Experimentally, GeBi2Te4 (R-3m) has a band gap of 0.2 eV (0 K).
Q: What does DD-RSH-CAM give for GeBi2Te4 (space group R-3m)?
A: The calculated maximum bandgap in the neighbourhood of the Fermi energy is 0.856 eV and the calculated E_LUMO − E_HOMO is 0.856 eV.

Experimentally, AgCNS (C2/c) has a band gap of 3.4 eV (powder, nanostructure, diffuse reflectance).
Task: estimate the RS-DDH result for Se_S in AgCNS (space group Pnnm, no. 58) (with 12.5% selenium).
Answer: calculated maximum bandgap in the neighbourhood of the Fermi energy 4.379 eV and calculated E_LUMO − E_HOMO 4.379 eV

Task: estimate the PBE0 result for neutral v_F (site 2 of 3) in MnMoF5 (space group C2/c, no. 15) (periodic cell with 28 atoms).
Answer: calculated maximum bandgap in the neighbourhood of the Fermi energy 2.927 eV, calculated E_LUMO − E_HOMO 2.927 eV, total spin moment per cell 7 μB and highest spin magnetic moment among all atomic sites 4.642 μB

Task: estimate the DFT-HSE06 result for Se substituting for Ni in 2H-BaNiO3 (space group P63/mmc) (1 in 6).
Answer: calculated maximum bandgap in the neighbourhood of the Fermi energy 2.535 eV, calculated E_LUMO − E_HOMO 2.535 eV, total spin moment per cell 2 μB and highest spin magnetic moment among all atomic sites 0.839 μB

Q: What does DFT-HSE06 give for Ga substituting for Ge (site 1 of 2) in Ag4HgGe2S7 (space group Cc) (1 in 4)?
A: The calculated maximum bandgap in the neighbourhood of the Fermi energy is 1.554 eV and the calculated E_LUMO − E_HOMO is 0.000 eV.

Experimentally, CuAlS2 (I-42d) has a band gap of 3.45 eV.
Task: estimate the TASK result for chalcopyrite copper aluminium disulphide (space group I-42d, no. 122).
Answer: calculated maximum bandgap in the neighbourhood of the Fermi energy 2.747 eV and calculated E_LUMO − E_HOMO 2.747 eV

Q: What does mBJ give for Pb_Al in AlZnSiN3 (space group P1, no. 1) (1 of 6 replaced)?
A: The calculated maximum bandgap in the neighbourhood of the Fermi energy is 1.609 eV and the calculated E_LUMO − E_HOMO is 0.638 eV.

Measurements on Tl2Au4S3 (phase not stated) find a band gap of 1.63 eV (direct).
Q: What does evGW0@r2SCAN give for Tl2Au4S3 (space group Pmmn)?
A: The calculated maximum bandgap in the neighbourhood of the Fermi energy is 1.489 eV and the calculated E_LUMO − E_HOMO is 1.489 eV.

Q: What does DFT-HSE06 give for ZrAgScS4 (space group Imma, no. 74)?
A: The calculated maximum bandgap in the neighbourhood of the Fermi energy is 1.417 eV and the calculated E_LUMO − E_HOMO is 1.417 eV.

Measurements on CdSe (P63mc) find a band gap of 1.74 eV (300 K).
Q: What does DFT-HSE06 give for cadmium(II) selenide (space group Fm-3m, no. 225)?
A: The calculated maximum bandgap in the neighbourhood of the Fermi energy is 0.365 eV and the calculated E_LUMO − E_HOMO is 0.365 eV.

Q: What does DFT-HSE06 give for Br_Se (site 1 of 2) in CdBeSe2 (space group Pmc2_1, no. 26) (1 of 16 replaced)?
A: The calculated maximum bandgap in the neighbourhood of the Fermi energy is 2.415 eV and the calculated E_LUMO − E_HOMO is 0.000 eV.

Q: What does DFT-r2SCAN give for neutral v_Al in ordered In0.2Ga0.6Al0.2N (space group Imm2, no. 44) (periodic cell with 50 atoms)?
A: The calculated maximum bandgap in the neighbourhood of the Fermi energy is 0.711 eV and the calculated E_LUMO − E_HOMO is 0.452 eV.

Q: What does DFT-HSE06 give for neutral v_Na in AlNaRb2H6 (space group Fm-3m, no. 225) (periodic cell with 40 atoms)?
A: The calculated maximum bandgap in the neighbourhood of the Fermi energy is 3.386 eV and the calculated E_LUMO − E_HOMO is 0.000 eV.

Q: What does HLE17 give for SnHgSe2 (space group R3m)?
A: The calculated maximum bandgap in the neighbourhood of the Fermi energy is 0.717 eV and the calculated E_LUMO − E_HOMO is 0.717 eV.

As measured, Mg0.5Zn0.5O (alloy) has a band gap of 4.5 eV (film).
Task: estimate the DFT-HSE06 result for ordered Mg0.5Zn0.5O (space group Pmma, no. 51).
Answer: calculated maximum bandgap in the neighbourhood of the Fermi energy 4.342 eV and calculated E_LUMO − E_HOMO 4.342 eV

Task: estimate the DFT-HSE06 result for Pb_Ga in GaLiK2As2 (space group Cmce, no. 64) (1 of 4 replaced).
Answer: calculated maximum bandgap in the neighbourhood of the Fermi energy 0.337 eV, calculated E_LUMO − E_HOMO 0.210 eV, total spin moment per cell 0.998 μB and highest spin magnetic moment among all atomic sites 0.093 μB

Task: estimate the DFT-PBEsol result for Ti3Tl3Cs6Br17Cl (space group I4mm, no. 107).
Answer: calculated maximum bandgap in the neighbourhood of the Fermi energy 1.772 eV and calculated E_LUMO − E_HOMO 0.000 eV

Q: What does DFT-HSE06 give for Sc2InGaN4 (space group R3m)?
A: The calculated maximum bandgap in the neighbourhood of the Fermi energy is 2.131 eV and the calculated E_LUMO − E_HOMO is 2.131 eV.

Q: What does DFT-HSE06 give for AlRuSrO6 (space group P312, no. 149)?
A: The calculated maximum bandgap in the neighbourhood of the Fermi energy is 1.124 eV, the calculated E_LUMO − E_HOMO is 1.124 eV and the highest spin magnetic moment among all atomic sites is 0.599 μB.

Q: What does DFT-HSE06 give for a neutral P interstitial in SrP4 (space group P21/c) (30-atom cell)?
A: The calculated maximum bandgap in the neighbourhood of the Fermi energy is 0.606 eV, the calculated E_LUMO − E_HOMO is 0.111 eV, the total spin moment per cell is 1 μB and the highest spin magnetic moment among all atomic sites is 0.187 μB.

Q: What does DFT-HSE06 give for Ti_Sn in SnTl2MgS4 (space group I-42m, no. 121) (1 of 4 replaced)?
A: The calculated maximum bandgap in the neighbourhood of the Fermi energy is 1.658 eV and the calculated E_LUMO − E_HOMO is 1.658 eV.

Q: What does RS-DDH give for C substituting for N (1-fold site) in LiN3 (space group R-3m) (1 in 24)?
A: The calculated maximum bandgap in the neighbourhood of the Fermi energy is 3.203 eV, the calculated E_LUMO − E_HOMO is 0.000 eV, the total spin moment per cell is 1 μB and the highest spin magnetic moment among all atomic sites is 0.449 μB.

Task: estimate the DFT-HSE06 result for O substituting for N (site 3 of 3) in In3Ga2N5 (space group Imm2) (1 in 15).
Answer: calculated maximum bandgap in the neighbourhood of the Fermi energy 0.823 eV and calculated E_LUMO − E_HOMO 0.000 eV

Task: estimate the r2SCANh result for ordered Hf0.4Zr0.4Ti0.2Se2 (space group P3m1, no. 156).
Answer: calculated maximum bandgap in the neighbourhood of the Fermi energy 0.749 eV and calculated E_LUMO − E_HOMO 0.749 eV